First-principles data

Cd6S2SeTe3 (Cm); PBEsol; volume 30 Å³ per atom
Ga2BP3 (Imm2, No. 44), at 5 GPa; r2SCAN; distance from boron to the furthest atom in its first coordination sphere 2.069 Å; relative volume change -4.231 %
calcite-type gallium borate (R-3c, No. 167), -1.5% uniaxial strain along [1-100]; GLLB-SC; theoretical band gap 6.8 eV
Al2In3As2Sb3 (Imm2, No. 44), -1.5% biaxial strain in the (001) plane; MACE-MPA-0 (machine-learned potential); total energy per atom referenced to zero strain 2.452 meV per atom; mean biaxial stress (tension positive) -0.857 GPa
indium aluminum arsenide (InAlAs2) (P-3m1, No. 164); r2SCAN; crystal density 5.848 g/cm3; average nearest-neighbor distance ⟨dNN⟩ 2.698 Å; lattice parameter along the a axis 3.866 Å; c lattice constant 6.398 Å; In-site bond length averaged over the 6 nearest neighbours 2.854 Å
cadmium zinc sulfide (CdZn3S4) (P3m1, No. 156), +3% biaxial strain in the (0001) plane, other dimensions held; PBE0@PBE; theoretical band gap 3.2 eV; vs lab value: Cd0.25Zn0.75S (alloy, P63mc): band gap = 3.2 eV (film, optical absorption)
SnO (Pmn21), +1.2% biaxial strain in the (010) plane; rVV10; total energy per atom referenced to zero strain 1.173 meV per atom; mean biaxial stress (tension positive) 0.771 GPa
SnSi3O8 (Pmm2, No. 25); PBEsol; average electron effective mass 0.33 m_0
indium gallium nitride (InGaN2) (Cm, No. 8), -2.25% biaxial strain in the (010) plane, other dimensions held; GFN1-xTB (tight binding); total energy per atom referenced to zero strain 10.28 meV per atom; mean biaxial stress (tension positive) -5.151 GPa
copper tantalum sulfide (CuTaS3) (Pnma, No. 62), +1.5% biaxial strain in the (001) plane; WC; theoretical band gap 0.5 eV; vs lab value: CuTaS3 (Pnma): optical gap = 1.0 eV (roughly, at an unstated temperature, by diffuse reflectance, on a powder)
Ti2IrPtSi4 (Pm), -1.5% biaxial strain in the (100) plane; LDA; volume 14 Å³ per atom
AlB3N3As (Imm2), on the lattice of AlB3N3P; LDA; average electron effective mass 0.54 m_0
Ag2Co2Ge2O7 (Ama2); PBE+U; volume 14 Å³ per atom
TbSnAs (P-6m2); PBEsol; volume 24 Å³ per atom
hafnium molybdenum nitride (HfMoN2) (P-6m2, No. 187); PBE; volume 13 Å³ per atom
Nb2RuPt (P4/mmm); vdW-DF2; volume 17 Å³ per atom
GeSi7C8 (R3m, No. 160); GFN1-xTB (tight binding); average electron effective mass 0.62 m_0
indium gallium antimonide (In2GaSb3) (I-4m2, No. 119); PBE (remark: doubtful); second-order elastic constant C44 26.64 GPa; Poisson's ratio νH in the Hill approximation 0.277; Vickers hardness (empirical model) 3.074 GPa; speed of sound (longitudinal, polycrystalline) 3.509 km/s; S-wave velocity of the polycrystalline material 1.949 km/s; ΘD (elastic) 198.9 K
FeCu2SiTe4 (Fmm2, No. 42), -1.6% biaxial strain in the (001) plane; PBEsol; volume 25 Å³ per atom
platinum palladium silicide (PtPdSi2) (Pmc2_1, No. 26), +1% biaxial strain in the (001) plane; PBE; density of electronic states g(E) within roughly 0.2 eV on either side of the Fermi level 0.244 states/eV per atom
Ge3C (R3m, No. 160); rev-vdW-DF2; second-order elastic constant C33 193.0 GPa; second-order elastic constant C44 51.49 GPa; Poisson's ratio νH in the Hill approximation 0.241; Vickers hardness (empirical model) 7.564 GPa; speed of sound (longitudinal, polycrystalline) 5.277 km/s; S-wave velocity of the polycrystalline material 3.083 km/s
wurtzite InN (P63mc), +1.2% biaxial strain in the (0001) plane; PBE; total energy per atom referenced to zero strain 3.168 meV per atom; mean biaxial stress (tension positive) 2.726 GPa
Zr3CN2 (I4/mmm, No. 139); r2SCAN+rVV10 (remark: doubtful: it includes the strain energy of another functional's geometry); formation energy -1.8 eV per atom
TiMoCo4 (F-43m); MACE-MPA-0 (machine-learned potential); volume 12 Å³ per atom